{"compound": "full-Heusler MnIr2Al", "method": "HSE06", "remark": "without LO-TO splitting", "highest zone-center phonon [cm⁻¹]": 313}
{"compound": "Zr2ZnAl", "space_group": "Cmmm", "method": "N12-SX", "computed band gap [eV]": 0.0}
{"compound": "cubic NaKSe", "space_group": "F-43m, #216", "method": "PET-OMat-S (machine-learned potential)", "volume [Å³ per atom]": 33, "experimental value": "NaKSe (Pnma): volume = 28.00 Å³/atom (diffraction)"}
{"compound": "cubic K2YRuO6", "space_group": "Fm-3m, #225", "method": "PBEsol", "Poisson's ratio (Hill average)": 0.272, "longitudinal speed of sound in a polycrystal [km/s]": 7.101, "transverse speed of sound in a polycrystal [km/s]": 3.971, "elastic Debye temperature [K]": 549.8}
{"compound": "rhombohedral CsRb2BiF6", "space_group": "R3, #146", "system": "(0001) biaxial strain, ε = +1%", "method": "PET-MAD-S 1.6 (machine-learned potential)", "energy relative to the unstrained cell [meV/atom]": 0.640, "mean in-plane stress, positive in tension [GPa]": 0.454}
{"compound": "MoPt2", "space_group": "Immm", "system": "+1.6% biaxial strain in the (100) plane", "method": "r2SCAN", "lowest optical phonon at the zone centre (negative if imaginary) [cm⁻¹]": 101.3}
{"compound": "orthorhombic ZrCl3Br", "space_group": "Pmn2_1, #31", "system": "at the lattice parameters of SnCl3Br", "method": "MACE-MPA-0+D3(BJ) (machine-learned potential)", "lowest optical phonon at the zone centre (negative if imaginary) [cm⁻¹]": 32.43}
{"compound": "cubic ScGaF6", "space_group": "Fm-3m, #225", "system": "at the lattice parameters of ScAlF6", "method": "HSE06", "mean distance to the nearest neighbour [Å]": 1.865, "mean distance from the Ga site to its 6 nearest neighbours [Å]": 1.850}
{"compound": "monoclinic ZrPt2S4Se2", "space_group": "Cm, #8", "method": "LDA", "remark": "doubtful: the cells may differ in a second way, such as a distortion that only some of them made, so their differences needn't come from the stated change", "electron effective mass [electron masses]": 0.68}
{"compound": "tetragonal NaScO2", "space_group": "I4_1/amd, #141", "method": "HSE06", "computed smallest direct gap [eV]": 5.294}
{"compound": "orthorhombic ZrTiMoN3", "space_group": "Imm2, #44", "method": "PBEsol", "formation energy [eV per atom]": -1.4}
{"compound": "trigonal NaLiTiF6", "space_group": "P312, #149", "method": "r2SCAN+D3(BJ)-ATM", "remark": "doubtful", "hole mass (harmonic mean over directions) [m_e]": 2.539}
{"compound": "FePd", "space_group": "I41/amd", "system": "+1% biaxial strain in the (001) plane", "method": "r2SCAN+SOC", "density of states within about 0.2 eV of the Fermi level [states/eV per atom]": 0.906, "largest spin moment on one atom [μB]": 3.230, "largest orbital moment on one atom, in size [μB]": 0.047, "experimental value": "unstrained FePd (CuAu (L1_0) type, ordered, P4/mmm): ordered moment = 2.9 μB (for Fe, extrapolated to 0 K, neutron diffraction and magnetization)"}
{"compound": "trigonal ZrSn2Se4Te2", "space_group": "P3m1, #156", "system": "+1.5% biaxial (0001) strain at constant perpendicular cell length", "method": "r2SCAN-L", "density of states within about 0.2 eV of the Fermi level [states/eV per atom]": 0.106}
{"compound": "TiNiSi4", "space_group": "P4/mmm", "system": "+0.8% biaxial strain in the (100) plane", "method": "HSE06", "computed band gap [eV]": 0.0}
{"compound": "rhombohedral PbMgC2O6", "space_group": "R-3, #148", "method": "PET-OMat-S (machine-learned potential)", "elastic constant C44 [GPa]": 28.34, "Poisson's ratio (Hill average)": 0.318, "longitudinal speed of sound in a polycrystal [km/s]": 5.096, "transverse speed of sound in a polycrystal [km/s]": 2.632, "elastic Debye temperature [K]": 382.2}
{"compound": "Au2Al", "space_group": "Cmc21", "method": "HSE06", "computed band gap [eV]": 0.0, "experimental value": "Au2Al (phase not stated): band gap = 0 eV (metallic, no gap)"}
{"compound": "tetragonal SrNiSn2Ge", "space_group": "I4mm, #107", "method": "HSE06", "computed band gap [eV]": 0.0}
{"compound": "SnGeP2", "space_group": "I-42d", "method": "HSE06", "computed band gap [eV]": 0.0}
{"compound": "rhombohedral ruthenium(III) oxide", "space_group": "R-3c, #167", "method": "SCAN+rVV10", "density of states within about 0.2 eV of the Fermi level [states/eV per atom]": 0.405}
{"compound": "tetragonal Sr2Co2GaGe", "space_group": "P4mm, #99", "method": "PBEsol", "lowest optical phonon at the zone centre (negative if imaginary) [cm⁻¹]": 89.14}
{"compound": "CdZn4S3Te2", "space_group": "R3m", "system": "at 1 GPa", "method": "PBEsol", "lowest optical phonon at the zone centre (negative if imaginary) [cm⁻¹]": 26.55}
{"compound": "rhombohedral Pb3MgSnTe5", "space_group": "R3m, #160", "method": "PET-OMat-S (machine-learned potential)", "remark": "without LO-TO splitting", "highest zone-center phonon [cm⁻¹]": 201}
{"compound": "PtSeTe", "space_group": "C2/m", "method": "PET-OMat-S (machine-learned potential)", "remark": "without LO-TO splitting", "highest zone-center phonon [cm⁻¹]": 203}
{"compound": "tetragonal ordered MgSe0.5Te0.5", "space_group": "P4/mmm, #123", "method": "HSE06", "computed smallest direct gap [eV]": 1.673}
{"compound": "orthorhombic SrGe4Se5", "space_group": "Immm, #71", "method": "HSE06", "density [g/cm³]": 5.317, "mean distance to the nearest neighbour [Å]": 2.795, "lattice constant a [Å]": 4.060, "lattice constant b [Å]": 5.782, "lattice constant c [Å]": 20.57, "mean distance from the Ge site to its 6 nearest neighbours [Å]": 2.864}
{"compound": "monoclinic Rb2I2BrCl", "space_group": "Cm, #8", "system": "+3.38% shear, axes [001] and [010]", "method": "LDA", "energy relative to the unstrained cell [meV/atom]": 1.740, "shear stress [GPa]": 0.414}
{"compound": "BaMgYWO6", "space_group": "Cm", "method": "LDA", "computed band gap [eV]": 0.0}
{"compound": "tetragonal V2CuAl", "space_group": "P4/mmm, #123", "method": "AM05", "density of states within about 0.2 eV of the Fermi level [states/eV per atom]": 0.880, "mean Fermi velocity [10⁵ m/s]": 3.104}
{"compound": "Mg2GeO4", "space_group": "Cmc21", "method": "r2SCAN+D3(BJ)", "mean electronic relative permittivity": 3.392, "long-wavelength refractive index (mean over directions)": 1.842, "experimental value": "Mg2GeO4 (Fd-3m): refractive index = 1.769 (powder, at 589 nm, grain immersion in white light)"}
{"compound": "monoclinic Sr2ZnGe3", "space_group": "Cm, #8", "method": "r2SCAN", "remark": "doubtful: it relaxed to a cell whose proportions differ from the given one's by over 8%", "volume [Å³ per atom]": 24}
{"compound": "tetragonal Ag2AuIn", "space_group": "P4/mmm, #123", "system": "at the lattice parameters of Pd2AuIn", "method": "HSE06", "lowest optical phonon at the zone centre (negative if imaginary) [cm⁻¹]": 83.96}